Task: estimate the DFT (PBE) result for N substituting for O (next to 3 Mg and 1 Zn) in MgZnO2 (P3m1) (1 in 16) (remark: doubtful).
Answer: largest on-site spin moment 0.441 Bohr magnetons

Task: estimate the rVV10 result for aluminum replacing germanium in Ge₂Sc₂Te₅ (P-3m1, #164) (on 1 of 8 sublattice sites) (remark: doubtful: the moment doesn't fit the electron count, so bands are partly filled on this k-mesh).
Answer: computed maximum bandgap in the neighbourhood of the Fermi energy 0.205 eV and computed energy of the lowest unoccupied state relative to the highest occupied state 0.000 eV

Task: estimate the DFT (PBEsol) result for neutral fluorine in an interstitial position in GeO₄Sn (Cmmm, #65) (cell size N_atoms = 24).
Answer: net magnetic moment of the simulation cell (spin only) 1 Bohr magnetons and largest on-site spin moment 0.573 Bohr magnetons

Q: What does r2SCAN meta-GGA give for silicon replacing antimony (next to 4 Al) in Al₂GaSb₃ (I-4m2, #119) (on 1 of 15 sublattice sites)?
A: The energy of substitution is 1.30 eV.

Task: estimate the PET-OMAD-S+D3(BJ) (machine-learned potential) result for BiSbTe₃ (C2/m, #12).
Answer: average volume per atom 30.6 Å³ per atom

Q: What does DFT (PBEsol) give for AlInSe₄Zn (I-4, #82) (remark: doubtful: it includes the strain energy of another functional's geometry)?
A: The enthalpy of formation is -0.66 eV per atom.

Task: estimate the DFT-LDA result for a sheet of boron monoarsenide (BAs) (P3m1, #156) (3 monolayers).
Answer: computed band gap 0.59 eV
In experiments on bulk BAs (zincblende, F-43m), the band gap is 1.82 eV.

Task: estimate the DFT (PBEsol) result for the (100) surface of VTaO4 (Cmmm) (9.8 Å film).
Answer: DOS near EF (about ±0.2 eV) 0.409 states/eV per atom and spin polarization near the Fermi level 54.51 %

Task: estimate the DFT (PBEsol) result for InN₂Sc (R-3m, #166).
Answer: electron band mass 0.69 m0

Task: estimate the DFT (PBE) result for a neutral lead interstitial in phoenicochroite (CrO₅Pb₂) (cell size N_atoms = 32).
Answer: largest atomic shift in the host crystal 0.656 Å

Task: estimate the MACE-MPA-0 (machine-learned potential) result for Re (P63/mmc).
Answer: average volume per atom 15.2 Å³ per atom

Q: What does PET-OMat-S (machine-learned potential) give for Ge₃N₈SiSn₂ (Pm, #6)?
A: The shear modulus (VRH average) is 54.82 GPa, the polycrystalline Young's modulus (Hill) is 141.0 GPa, the highest Gamma-point phonon wavenumber of the calculated cell is 874.2 cm⁻¹ and the ΔH_mix relative to Sn₃Ge₃N₈ (P-6) and Si₃Ge₃N₈ (P-6) is 51.33 meV atom⁻¹.

Task: estimate the rev-vdW-DF2 result for the (11-20) facet of AlGa₃N₄ (P3m1, #156) (slab thickness = 6.3 Å).
Answer: E_vac − E_CBM 4.12 eV

Task: estimate the PET-MAD-S 1.6 (machine-learned potential) result for a neutral germanium vacancy in CaCdGe₂Zn₄ (R-3m, #166) (32-atom simulation cell, with respect to the elemental phases).
Answer: defect formation energy 0.89 eV

Task: estimate the DFT (PBEsol) result for Pb2SeTe (R-3m).
Answer: computed maximum bandgap in the neighbourhood of the Fermi energy 0.389 eV and computed energy of the lowest unoccupied state relative to the highest occupied state 0.389 eV
In experiments on PbSe0.5Te0.5 (alloy, Fm-3m), the band gap is 0.3 eV (300 K, optical gap).

Q: What does PET-OMat-S (machine-learned potential) give for a neutral tin vacancy (site 2 of 3) in Ge₈Si₅Sn₃ (P1, #1) (32-atom simulation cell, with respect to the elemental phases)?
A: The defect formation energy is 2.36 eV.

Q: What does DFT (PBE) give for K3NaIn2Al2 (P-4m2)?
A: The DOS near EF (about ±0.4 eV) is 0.194 states/eV per atom.

Q: What does DFT (PBEsol) give for GaInPSb (P3m1, #156)?
A: The length of lattice vector a is 4.219 Å and the cell length c is 13.99 Å.

Q: What does DFT (PBEsol) give for the (1 0 0) facet of rutile ruthenium oxide (slab thickness = 8.9 Å)?
A: The mean nearest-neighbor separation is 1.911 Å, the separation of the film's two opposite outermost atomic planes is 8.636 Å and the minimum interatomic distance is 1.890 Å.

Q: What does DFT-LDA give for molybdenum replacing titanium in titanium monosilicide (TiSi) (Cmmm, #65) (on 1 of 16 sublattice sites) (remark: doubtful: it includes the strain energy of another functional's geometry)?
A: The energy of substitution is 0.95 eV.

Q: What does DFT (PBEsol) give for the (11-20) facet of AgAl (P-6m2, #187) (slab thickness = 7.4 Å) (remark: doubtful)?
A: The DOS near EF (about ±0.2 eV) is 0.318 states/eV per atom.

Task: estimate the HSE06 hybrid DFT result for a sheet of Ge₂SbScSe₅ (P3m1, #156) (1 ML) (remark: doubtful).
Answer: ionization energy 5.10 eV

Task: estimate the MACE-MPA-0 (machine-learned potential) result for C₃Ge₅ (P-43m, #215).
Answer: speed of sound (longitudinal, polycrystalline) 6.739 km/s, transverse elastic wave velocity in the polycrystal 3.253 km/s and θD from elastic constants 445.5 K

Q: What does r2SCAN meta-GGA give for Nb substituting for W (site 1 of 3) in W3MoO12 (P4) (1 in 6) (remark: doubtful)?
A: The net magnetic moment of the simulation cell (spin only) is 0.352 Bohr magnetons and the largest on-site spin moment is 0.067 Bohr magnetons.